Computed values

Calculations on NbRe3S4Te4 (R3m) with PET-MAD-S 1.6 (machine-learned potential) yield an enthalpy of formation of -0.6 eV atom⁻¹.
With PBE, we obtain for CdGeSeTe (R3m) a calculated band gap of 0.0 eV.
Calculations on HgCdS2 (Cm) (on the lattice of HgZnS2) with PBE yield a ⟨dNN⟩ of 2.467 Å and a mean Cd-site bond distance (CN = 4) of 2.474 Å.
Calculations on Ge8S3Se3Te2 (Pm) with rev-vdW-DF2 yield a lattice parameter along the a axis of 4.459 Å, a lattice constant b of 3.897 Å, a unit-cell edge length c of 21.91 Å, a mass density of 5.100 g/cm³, a ⟨dNN⟩ of 2.539 Å and an angle between the a and c axes of the conventional cell of 90.03 deg.
Calculations on GeHf2O8Ti (P-42m) with MACE-MPA-0 (machine-learned potential) yield a volume of 10 Å3/atom.
Experiment gives CsLiMoO4 (F-43m) an optical gap of 4.2 eV (single crystal, optical absorption edge). With r2SCAN0, we obtain for cubic lithium cesium molybdate a calculated direct band gap of 7.150 eV.
Calculations on Zr3TiO6Te2 (Pm) (+1.6% biaxial strain in the (010) plane) with PBE yield a volume of 18 Å3/atom.
With MACE-MPA-0 (machine-learned potential), we obtain for cubic strontium zirconium oxide (Pm-3m) a lowest optical-branch frequency at the BZ center (negative for an imaginary mode) of -81.69 cm⁻¹.
Measurements on Pd (Fm-3m) find a volume of 14.75 Å³/atom (diffraction). With GFN1-xTB (tight binding), we obtain for fcc palladium a volume of 16 Å3/atom.
With SevenNet-0 (machine-learned potential), we obtain for Al4GaInN6 (P3m1) a volume of 12 Å3/atom.
With PBE, we obtain for FeIr6Co (P4/mmm) (remark: not the ground state; doubtful) a mass density of 19.08 g/cm³, a ⟨dNN⟩ of 2.691 Å, a lattice parameter along the a axis of 3.808 Å, a unit-cell edge length c of 7.609 Å and a mean Co-site bond distance (CN = 12) of 2.691 Å.
Calculations on MoS2Te2V (P3m1) with PBE+D3(BJ) yield a volume of 20 Å3/atom.